{"formula": "trigonal NbMoTiO₆", "sg": "P3̄1c, trigonal", "xc": "HSE06", "remark": "not the ground state", "largest spin moment on one atom [μB]": 2.476}
{"formula": "RbCrSe2O8", "sg": "P-3", "case": "on the lattice of RbCrS2O8", "xc": "LDA+U", "largest spin moment on one atom [μB]": 2.801}
{"formula": "rhombohedral CrSiTe₃", "sg": "R3̄, rhombohedral", "xc": "r²SCAN+rVV10", "largest spin moment on one atom [μB]": 3.326, "measured": "ordered moment 2.86 μB (layered rhombohedral, single crystal, for Cr, 2 K, dc magnetization)"}
{"formula": "CaVS3", "sg": "Cmc21", "xc": "HSE06", "largest spin moment on one atom [μB]": 1.210}
{"formula": "CoNb2O6", "sg": "P42/mnm", "xc": "PBEsol", "largest spin moment on one atom [μB]": 2.500}
{"formula": "cubic Rh₂CrS₄", "sg": "Fd3̄m, cubic", "xc": "PBEsol", "largest spin moment on one atom [μB]": 2.582}
{"formula": "MnGeO2", "sg": "Cmc21", "case": "-1% biaxial strain in the (010) plane", "xc": "LDA+U", "largest spin moment on one atom [μB]": 4.572}
{"formula": "cubic In₃MnSr", "sg": "Pm3̄m, cubic", "xc": "HLE16", "largest spin moment on one atom [μB]": 3.702}
{"formula": "rhombohedral Mn₃CrTe₈", "sg": "R3̄m, rhombohedral", "xc": "N12-SX", "largest spin moment on one atom [μB]": 3.181}
{"formula": "CaCu3O4", "sg": "Cmmm", "xc": "r²SCAN", "largest spin moment on one atom [μB]": 0.573}
{"formula": "trigonal TiHfBr₆", "sg": "P3̄1m, trigonal", "case": "(112̄0) in-plane biaxial strain of +4.5%", "xc": "r²SCAN+D3(BJ)", "remark": "doubtful: the cells may be in different spin or electronic states, so their differences needn't come from the stated change", "largest spin moment on one atom [μB]": 1.438, "energy relative to the unstrained cell [meV/atom]": -10.58}
{"formula": "tetragonal TaNbVO₆", "sg": "P4₂nm, tetragonal", "xc": "r²SCAN", "remark": "not the ground state", "largest spin moment on one atom [μB]": 2.336}